Computed values

BaScAgSe3 in Cmcm was studied in r2SCAN, where its volume per atom equals 26 A^3/atom.

Within r2SCAN, Zr5W in C2/m is found to have a volume per atom of 22 A^3/atom.

Ti3MoNi2 in P4/mmm was studied in r2SCAN, where its volume per atom equals 14 A^3/atom.

MnGaP2O8 in C2 was studied in HSE06, where its volume per atom equals 14 A^3/atom.

FeNi5 in P2/m was studied in HSE12, where its volume per atom equals 11 A^3/atom.

Pt5Au in P4/mmm (-1.2% biaxial strain in the (001) plane) was studied in r²SCAN+SOC, where its volume per atom equals 16 A^3/atom.

Ir5Ru in P4/mmm was studied in LDA, where its volume per atom equals 14 A^3/atom.

Within HSE06, CaZn2La in Fm-3m is found to have a volume per atom of 26 A^3/atom.

Within PET-MAD-S 1.6+D3(BJ) (machine-learned potential), Sr3SSe2 in P-3m1 (at 2 GPa) is found to have a volume per atom of 28 A^3/atom.

Within vdW-DF-cx, CdHg2Zn2Se5 in I-4m2 (+1% biaxial strain in the (001) plane) is found to have a volume per atom of 26 A^3/atom.

Within PET-OMat-S (machine-learned potential), Ga5P4Sb in R3m is found to have a volume per atom of 23 A^3/atom.

Within r2SCAN, InGaPAs in Pmm2 is found to have a volume per atom of 24 A^3/atom.

Measurements on SiC (51-layer polytype, R3m) find a volume of 10.34 Å³/atom (diffraction). Within r2SCAN, SiC in Imm2 is found to have a volume per atom of 11 A^3/atom.

Within PBEsol, Y2Fe2CSi2 in C2/m (at 1.5 GPa) is found to have a volume per atom of 15 A^3/atom.

Pb2Sb2O4BrCl in Amm2 (-1.6% uniaxial strain along [001]) was studied in CHGNet 0.3.0 (machine-learned potential) (remark: doubtful: it relaxed to a cell whose proportions differ from the given one's by over 8%), where its volume per atom equals 21 A^3/atom.

Experimentally, ZnTe (F-43m) has a volume of 28.22 Å³/atom (diffraction). Within r2SCAN, ZnTe in R3m is found to have a volume per atom of 29 A^3/atom.

Within r²SCAN+rVV10, ZrVCoSi2 in I-4m2 is found to have a volume per atom of 15 A^3/atom.

BaAg2Ga in R-3m was studied in PBEsol, where its volume per atom equals 26 A^3/atom.

MnPt5 in Cmmm was studied in HSE06, where its volume per atom equals 15 A^3/atom.

Experimentally, unstrained Ca2SiO4 (P21/c) has a volume of 12.32 Å³/atom (diffraction). K2NiF4-type Ca2SiO4 (+3% biaxial strain in the (100) plane) was studied in PBEsol, where its volume per atom equals 11 A^3/atom.

Nb2CSb MAX phase in P63/mmc was studied in r2SCAN, where its volume per atom equals 16 A^3/atom.

MgIrAgIn in F-43m was studied in LDA, where its volume per atom equals 16 A^3/atom.

Within rev-vdW-DF2, double perovskite NaLa2TaO6 is found to have a volume per atom of 14 A^3/atom.

PbSbO2Br in P21/m was studied in HSE06, where its volume per atom equals 23 A^3/atom.

LuMnNO in P4/mmm was studied in PBEsol (remark: not the ground state), where its volume per atom equals 12 A^3/atom.

Within r²SCAN+SOC, MgZn2WAs4 in I-42m is found to have a volume per atom of 24 A^3/atom.

Experiment gives Au3Li (Pm-3m) a volume of 15.68 Å³/atom (diffraction). Au3Li in Pm-3m was studied in r2SCAN, where its volume per atom equals 16 A^3/atom.

Within PBEsol+D3, MgZn2S3 in P3m1 (at 2 GPa) is found to have a volume per atom of 19 A^3/atom.

Li4GaBr5 in I4/m was studied in r²SCAN0, where its volume per atom equals 23 A^3/atom.

VCuGa2 in P4/mmm was studied in r²SCAN+D3(BJ)-ATM, where its volume per atom equals 13 A^3/atom.

When ZrO2 (P21/c) is measured, the volume is 11.70 Å³/atom (diffraction). Within PET-OMat-S (machine-learned potential), ZrO2 in C2/m is found to have a volume per atom of 15 A^3/atom.

Within PBEsol, GeSi9C2 in Pmm2 (+0.8% uniaxial strain along [100]) is found to have a volume per atom of 16 A^3/atom.